How well do first-principles methods describe PtHg4 (Im-3m)?

### Formation energy
| source | value | notes |
|---|---|---|
| LDA | 0.138 eV/atom | calculated |
| PET-OMat-S (machine-learned potential) | -0.069 eV/atom | calculated |
| r²SCAN | -0.153 eV/atom | calculated |
| GGA-PBE | -0.126 eV/atom | calculated |
| SevenNet-0 (machine-learned potential) | -0.106 eV/atom | calculated |
| GGA-PBEsol | -0.138 eV/atom | calculated |
| RPBE | 0.043 eV/atom | calculated |
| expt. | -9.1 kcal/mol, or -0.0789 eV/atom | formation enthalpy |
| expt. | -82 kJ/mol, or -0.17 eV/atom | formation enthalpy, quoted |

### Volume
| source | value | notes |
|---|---|---|
| r²SCAN | 24.8 Å³/atom | calculated |
| GGA-PBEsol | 24.11 Å³/atom | calculated |
| SevenNet-0 (machine-learned potential) | 26.34 Å³/atom | calculated |
| PET-OMat-S (machine-learned potential) | 25.9 Å³/atom | calculated |
| GGA-PBE | 25.78 Å³/atom | calculated |
| RPBE | 27.02 Å³/atom | calculated |
| expt. | 23.83 Å³/atom | diffraction |
| expt. | 23.67 Å³/atom | diffraction |

### Lattice constant a
| source | value | notes |
|---|---|---|
| GGA-PBE | 6.372 Å | calculated |
| GGA-PBEsol | 6.245 Å | calculated |
| r²SCAN | 6.303 Å | calculated |
| expt. | 6.18 Å | - |
| expt. | 6.186 Å | diffraction |
| expt. | 6.181 Å | PtHg4 type, body-centered cubic |